Formula; Symmetry; System; Method; Remark; Result; expt.
Na9AsTe3; #221; -; DFT-HSE06; doubtful; harmonic average of the effective mass of holes over crystal directions 0.990 m_e; -
SrAg3; #194; -; DFT-r2SCAN; -; "ρ_calc 6.966 g cm⁻³; mean NN distance 2.903 Å; length of lattice vector a 4.721 Å; cell parameter along the c axis 10.15 Å; minimum distance from Ag to any other atom 2.804 Å"; -
TiCrAs; #189; -; DFT-PBEsol; -; density of states within about 0.2 eV of the Fermi energy 0.594 states/eV per atom; -
VCu; #221; using the VRu cell parameters; DFT-r2SCAN; -; "density of states within about 0.2 eV of the Fermi energy 0.841 states/eV per atom; Fermi-surface average of v_F 2.027 10⁵ m/s; modulus of rigidity (Hill average) 33.60 GPa; VRH-averaged elastic modulus E 93.61 GPa; c11 156.1 GPa; c12 140.2 GPa"; -
Cs2RbRhO6; #225; +1% isotropic strain within the (001) plane; DFT (LDA); -; theoretical VBM–CBM gap 0.0 eV; -
ScCuZnAl; #216; -; DFT-PBEsol; -; incompressibility 107 GPa; -
Tl2NiH4; #139; -; RPA@r2SCAN; -; formation energy from the elements 0.3 eV per atom; -
chalcopyrite CuBS2; -; -1.6% isotropic strain within the (100) plane; DFT-r2SCAN; -; "strain energy per atom 4.463 meV/atom; average in-plane stress (tensile positive) -3.134 GPa"; -
SiC; #156; -; revTPSS; -; volume per atom 10 Å³/atom; SiC (R3m): volume = 10.35 Å³/atom (diffraction)
C9H8BrNO; #2; under an applied pressure of 8 GPa; optPBE-vdW; -; theoretical smallest valence-to-conduction band gap at the same k-point 2.633 eV; -
MgCN2; #166; -1.5% isotropic strain within the (11-20) plane; DFT-HSE06; -; "cell parameter along the c axis 13.88 Å; ρ_calc 2.495 g cm⁻³; mean NN distance 1.453 Å; shortest center-to-vertex distance in the Mg coordination polyhedron 2.163 Å; maximum distance from Mg to its first-shell neighbors 2.193 Å; strain perpendicular to the (11-20) plane 1.115 %"; unstrained MgCN2 (R-3m): a = 3.273, c = 14.128 Å (powder X-ray diffraction)
C16H28CuN2O2; #15; -1.5% isotropic strain within the (100) plane; r2SCAN+D4; -; volume per atom 9 Å³/atom; unstrained C16H28CuN2O2 (C2/c): volume = 9.14 Å³/atom (173 K, diffraction)
Fe2Co7Ni3; Cm; -; BEEF-vdW; -; "density of states within about 0.4 eV of the Fermi energy 1.004 states/eV per atom; spin polarization near the Fermi level -62.61 %; maximum spin magnetic moment on a single atom 2.557 μB"; -
Cs2InBiI6; #148; -; DFT-PBEsol; without LO-TO splitting; highest optical phonon frequency at Γ 111 cm-1; -
MoS2; Pa-3; at 2 GPa; mBEEF; -; "density of states within about 0.4 eV of the Fermi energy 0.104 states/eV per atom; maximum spin magnetic moment on a single atom 2.147 μB"; -
C18H10Cl2N2O4; #14; under an applied pressure of 6 GPa; r2SCAN+D3(BJ); -; "maximum distance from C to its first-shell neighbors 1.517 Å; volumetric strain -16.53 %"; -
NiCoSe3; Cmc21; -; mBEEF; -; density of states within about 0.2 eV of the Fermi energy 0.598 states/eV per atom; -
CuAlF6; #147; -1.6% isotropic strain within the (0001) plane; PBEsol+DMFT; -; theoretical VBM–CBM gap 4.5 eV; -
Ti5Zn2; #12; -; DFT-PBEsol; -; density of states within about 0.2 eV of the Fermi energy 1.183 states/eV per atom; -
B1 AlN; -; under uniaxial strain of +1.5% in the [001] direction, other dimensions fixed; WC; -; theoretical VBM–CBM gap 4.4 eV; unstrained AlN (P63mc): band gap = 6.02 eV (298 K, direct)
GaAlAsSb; P3m1; on the lattice of GaAlPSb; DFT (LDA); -; incompressibility 78 GPa; -
Ga4Al3Sb2As5; #160; -; DFT-PBEsol; -; theoretical VBM–CBM gap 0.0 eV; -
CuSnBi; #107; -; DFT (LDA); without LO-TO splitting; highest optical phonon frequency at Γ 136 cm-1; -
Ga5Al2P4Sb3; #160; -; AM05; doubtful: it includes the strain energy of another functional's geometry; formation energy from the elements -0.2 eV per atom; -